Computed values

Within a calculation of Ce³⁺'s light (r2SCAN+U ΔSCF and a learned potential's force constants), beta-Ca2SiO4 in P2_1/c (site: Ca2) is found to have a width of each of the two Ce³⁺ emission bands at 300 K of 316 meV. Within a calculation of Ce³⁺'s light (PBEsol ΔSCF and a learned potential's force constants), LaOI in P4/nmm is found to have a width of each of the two Ce³⁺ emission bands at 300 K of 194 meV. LaYB2O6 in P-1 (site: La1) was studied in a calculation of Ce³⁺'s light (PBEsol ΔSCF and a learned potential's force constants), where its width of each of the two Ce³⁺ emission bands at 300 K equals 170 meV. Within a calculation of Ce³⁺'s light (PBEsol ΔSCF and a learned potential's force constants), Cs2CaH2F2 in I4/mmm is found to have a width of each of the two Ce³⁺ emission bands at 300 K of 260 meV. Within a calculation of Ce³⁺'s light (r2SCAN+U ΔSCF and a learned potential's force constants), Gd2Si2O7 in P2_1/c is found to have a width of each of the two Ce³⁺ emission bands at 300 K of 326 meV.